Calculated properties

hcp Cd by r²SCAN+rVV10 -> longitudinal velocity of sound 3.21 km/s, shear wave velocity 1.74 km/s, Debye characteristic temperature 200 K [expt.: longitudinal speed of sound 2.78 km/s (plate (bulk) velocity), transverse speed of sound 1.5 km/s (from measured elastic properties), Debye temperature 209 K (A3)]
fcc Al by revTPSS -> longitudinal velocity of sound 6.99 km/s, shear wave velocity 3.62 km/s, Debye characteristic temperature 478 K [expt.: longitudinal speed of sound 6260 m/s (from measured elastic properties), transverse speed of sound 3.04 km/s (polycrystal, 295 K), Debye temperature 385 K (calorimetric)]
hcp Ru by revTPSS -> longitudinal velocity of sound 7.16 km/s, shear wave velocity 4.18 km/s, Debye characteristic temperature 582 K [expt.: longitudinal speed of sound 6.534 km/s (298 K), transverse speed of sound 3740 m/s (hcp), Debye temperature 580 K (A3)]
skutterudite IrSb3 by MS2 -> longitudinal velocity of sound 4.64 km/s, shear wave velocity 2.68 km/s, Debye characteristic temperature 302 K [expt.: longitudinal speed of sound 4675 m/s (skutterudite, 298 K, ultrasonic), transverse speed of sound 2717 m/s (skutterudite, 298 K, ultrasonic), Debye temperature 303 K (skutterudite)]
halite (NaCl) by RPBE -> longitudinal velocity of sound 4.32 km/s, shear wave velocity 2.52 km/s, Debye characteristic temperature 285 K [expt.: longitudinal speed of sound 4.6 km/s (halite), transverse speed of sound 2.612 km/s (rock salt, 300 K, Hill average from single-crystal constants, ultrasonic pulse), Debye temperature 281 K (rock salt)]
cubic LiH [#225] by DFT (PBE) -> longitudinal velocity of sound 10.7 km/s, shear wave velocity 7.21 km/s, Debye characteristic temperature 1165 K [expt.: longitudinal speed of sound 10.15 km/s (polycrystal, 298 K, 7Li isotope, Voigt average of single-crystal constants, ultrasound), transverse speed of sound 6.83 km/s (polycrystal, 298 K, 7Li isotope, Voigt average of single-crystal constants, ultrasound), Debye temperature 936 K (0 to 298 K, calorimetric, average over temperature range)]
1T-CrTe2 by vdW-DF-cx -> longitudinal velocity of sound 3.26 km/s, shear wave velocity 1.77 km/s, Debye characteristic temperature 199 K
α-BeO by DFT (r2SCAN) -> longitudinal velocity of sound 12.1 km/s, shear wave velocity 7.39 km/s, Debye characteristic temperature 1276 K [expt.: longitudinal speed of sound 12.157 km/s (wurtzite, 298 K, Hill average of single-crystal elastic constants, ultrasonic pulse), transverse speed of sound 7.411 km/s (wurtzite, 298 K, Hill average from single-crystal constants, ultrasonic pulse), Debye temperature 1173 K]